OsCuAl3 (P3m1)
functional: r2SCAN
D_calc: 7.25 g/cm^3
formation energy ΔEcp relative to the most competing phases: 107 meV atom⁻¹
cohesion energy: 4.92 eV atom⁻¹
density of states at the Fermi energy: 0.42 per eV per atom

Ta9Ir8AuGa2Ge7 (P3m1)
functional: r2SCAN
formation energy per atom: -0.63 eV atom⁻¹

SrHgO2 (R-3m)
functional: r2SCAN's bands and phonons, by Fröhlich's formula
Fröhlich parameter max(αe, αh): 3.2

SbTe4(11-26) surface (R-3m)
functional: r2SCAN+rVV10
specific surface energy: 0.21 J m⁻²

GaRuO4 (P21/c)
functional: HSE06
calculated lowest direct bandgap: 1.79 eV

TaNbPo4Te2 (Amm2)
functional: r2SCAN+rVV10
cell volume per atom: 28.7 Å3/atom

Be12SiB6 (Cm), wavelength: 633, thickness: 10
functional: PBEsol, for the best-conducting or the mean polarisation
lowest plasmon excitation energy (polarization-averaged or polarized along the best-conducting direction): 2.06 eV

WMoSe4 (P-6m2)
functional: DD-RSH-CAM with spin-orbit coupling
calculated bandgap energy: 1.17 eV
observed: Mo0.5W0.5Se2 (monolayer, P63/mmc): optical gap = 1.57 eV (monolayer, 300 K, photoluminescence)

TaVO5 (Cc)
functional: r2SCAN+U
calculated bandgap energy: 2.52 eV

Ba3Cu26O16 (C222)
functional: r2SCAN+U
modulus of rigidity: 8 GPa
Young modulus: 23 GPa

Ta2ZnAl5 (P4/mmm), (112) surface
functional: r2SCAN
specific surface energy: 1.94 J m⁻²

TiCu3Au (Cm)
functional: LDA
modulus of rigidity: 56 GPa
Young modulus: 153 GPa